Computed values

| formula | symmetry | system | theory | remark | result | experiment |
|---|---|---|---|---|---|---|
| Zn2GaSbO6 | #146 | - | HSE06 | - | total magnetic moment per atom 0.00 Bohr magnetons per atom | - |
| barium rhenium oxide (Ba2Re2O9) | #62 | gap: G0W0 | G0W0@r2SCAN | - | calculated smallest direct gap from G₀W₀, neglecting the electron–hole interaction 4.75 eV | - |
| ordered Sb2Se2.5S0.5 | #11 | (301) surface plane | r2SCAN+rVV10 | - | surface energy γ 0.26 J/m2 | - |
| CdInGaSnO6 | R3 | temperature: 300, bands: hse06, carriers: electrons, doping: 19 | AMSET (r2SCAN's bands fitted to HSE06's, with spin-orbit coupling) | - | thermoelectric power from AMSET for 10¹⁹ electrons/cm³ at 300 K -101 uV/K; AMSET power factor at 300 K and optimal electron doping 3.5 μW/(cm K²); AMSET power factor at 300 K and optimal electron doping along the most favourable axis 3.6 μW/(cm K²); thermoelectric power factor (PF) anisotropy ratio, best/worst axis, with electron doping optimised for the best axis (AMSET, T = 300 K) 1.1; peak n-type ZT at 300 K with an assumed lattice thermal conductivity 0.09 | - |
| NiAs-type MgS | - | - | r2SCAN+rVV10 | - | calculated Eg 4.06 eV | - |
| LiHoMgWN4 | #7 | - | PBEsol | - | incompressibility 105 GPa | - |
| sodium thulium zinc sulfide (NaTmZnS3) | #160 | - | r2SCAN+rVV10 | - | incompressibility 59 GPa | - |
| Li2BaW2O8 | P21/c | (102) surface | r2SCAN | - | surface energy γ 0.29 J/m2 | - |
| silver scandium vanadium telluride (AgScV2Te4) | #11 | - | HSE06 | - | E_f -0.97 eV/atom | - |
| RbSi3As3 | Pmn21 | - | an optimally tuned hybrid with spin-orbit coupling | - | calculated Eg 1.67 eV | - |
| thallium indium fluoride (TlInF6) | #31 | - | HSE06 | - | assured electron density-of-states effective mass (HSE06) 0.39 m_0; minimum vertical separation between the two lowest conduction bands near the CBM (HSE06, up to 5 eV) 2.65 eV | - |
| lutetium copper oxide (Lu2Cu2O5) | #33 | - | r2SCAN | - | incompressibility 140 GPa | - |
| rubidium barium antimonide (RbBaSb) | #216 | - | r2SCAN | - | E_f -0.73 eV/atom | - |
| Li5Sc4WIr4AuSn5 | I-4 | - | r2SCANh | - | E_f -0.76 eV/atom | - |
| zinc antimonide (ZnSb2) | #98 | - | Boltzmann equation in r2SCAN+rVV10 | without scattering by electrons | r2SCAN Boltzmann-transport lattice thermal conductivity anisotropy (highest/lowest direction) at 300 K 1.36; 300 K lattice thermal conductivity (LTC) in the lowest-κ direction from r2SCAN Boltzmann transport calculations 1.96 W m⁻¹ K⁻¹; direction-averaged lattice contribution to the thermal conductivity at 300 K from Boltzmann transport theory at the r2SCAN level 2.19 W m⁻¹ K⁻¹ | - |
| hafnium tin oxide (HfSnO4) | #65 | V(O)⁰ | r2SCAN with the RPA's correction | - | RPA-corrected E_f(VX) for the most electronegative element X 5.24 eV | - |
| Cu7Be6 | I4/mmm | - | isotropic Eliashberg theory in r2SCAN | - | isotropic Eliashberg Tc (r2SCAN, SOC-corrected where applicable) 0.0 K | - |
| silver zinc platinum oxide (Ag2ZnPtO4) | #162 | temperature: 300, grain: 50 | r2SCAN | - | LTC in the direction of easiest heat flow at 300 K from the phonon Boltzmann equation at the r2SCAN level 10.28 W m⁻¹ K⁻¹; directionally averaged lattice thermal conductivity κl at 300 K for a monoisotopic composition (Peierls–Boltzmann equation, r2SCAN) 10.03 W m⁻¹ K⁻¹; fractional four-phonon contribution to the inverse lifetime of heat-carrying phonons at 300 K from Boltzmann transport theory at the r2SCAN level 17.7 %; mean free path above which phonons carry half of the heat at 300 K (Boltzmann transport, r²SCAN) 93.4 nm; κph,a (300 K, r2SCAN BTE) 9.73 W m⁻¹ K⁻¹; lattice contribution to the thermal conductivity along b at 300 K (Boltzmann transport, r2SCAN meta-GGA) 9.73 W m⁻¹ K⁻¹ | - |
| ordered Sr0.75Ca0.25HfO3 | #6 | - | HSE06 | - | calculated direct band gap 5.91 eV; mass density 7.47 g cm⁻³; energy above the convex hull of competing phases 7 meV per atom | - |
| NaYO2 | R-3m | - | r2SCAN+rVV10 | - | cell volume per atom 13.6 Å³/atom | NaYO2 (C2/c): volume = 13.62 Å³/atom (diffraction) |
| Li2BeGeS4 | #33 | - | r2SCAN | - | incompressibility 50 GPa | - |
| Ni2GaAl | Pmm2 | - | a learned potential, on a structure that the potential relaxed and DFT didn't | - | V_MLIP (MLIP-relaxed geometry, not DFT-relaxed) 13.95 Å³/atom; formation energy from a machine-learning potential on its own relaxed structure without DFT relaxation -0.465 eV/atom; energy relative to competing phases from a machine-learning potential, on a geometry optimized with the potential but not with DFT 107 meV per atom | - |
| intermetallic TiNbRu2 | #225 | - | PBEsol | - | E_f -0.45 eV/atom | - |
| indium tin sulfide (In6SnS8) | #225 | - | r2SCAN+rVV10 | - | cell volume per atom 22.1 Å³/atom | - |